compound	symmetry	method	net magnetic moment μ [μB/atom]	observed
Ba3Ca2ThSi3	P4/nmm	PBE	0.00	-
HfPd2Au	Pmmn	r2SCAN	0.00	-
NaLaRuSi	P4/nmm	r2SCAN+rVV10	0.00	-
NbPtAu	P4/nmm	r2SCAN	0.00	-
Cd(NH3)2Cl2	Cmm2	r2SCAN+rVV10	0.00	-
HgGa3Te2	P3m1	r2SCAN+rVV10	0.00	-
LaIrSb	Pnma	r2SCAN	0.00	-
Li4TiS4	I-42m	r2SCAN+rVV10	0.00	-
Nb5CuSn3	P6_3/mcm	BEEF-vdW	0.00	-
Fe2AlB2 MAB phase	-	r2SCAN	0.60	saturation moment per atom 0.5 μB (orthorhombic AlFe2B2 type, powder, SQUID magnetometry)
ThNiSi3	I4mm	r2SCAN	0.00	-
Pd6InPo2	I4mm	r2SCAN	0.00	-
AcRhN	P4/mmm	r2SCAN	0.00	-
Ca3Y2Ni7	P-3m1	r2SCAN	0.00	-
ScZr2W6	P-3m1	PBE	0.00	-
AcSBr	P6_3mc	r2SCAN+rVV10	0.00	-
CsLuO2	P2_1/m	r2SCAN	0.00	-
Y2AlSi2	Immm	r2SCAN	0.00	-
Ba2UO5	Pnma	r2SCAN	0.00	-
Ca2H2S3	R-3m	PBEsol	0.00	-
ZnSnF6	Pn-3	HSE06	0.00	-
Tl3AlSe4	I-42m	r2SCAN+rVV10	0.00	-
NaRa3SbO6	R-3c	r2SCAN	0.00	-
LuAlS3	Pnma	r2SCAN	0.00	-
Ir3PtB	P-3m1	r2SCAN	0.00	-
Cs2SnCl4	Fmm2	r2SCAN+rVV10	0.00	-
Ba3Rh4Pb4	I4/mmm	PBE	0.00	-
LaIr3Al2	P6/mmm	PBE	0.00	-
TiOBr2	C2/m	r2SCAN+rVV10	0.00	-
MgAl2Cl8	C2/c	r2SCAN+rVV10	0.00	-
stannite Cu2HgGeS4	-	r2SCAN	0.00	-
MgTi3Mo2Cu2	P4/mmm	r2SCAN	0.00	-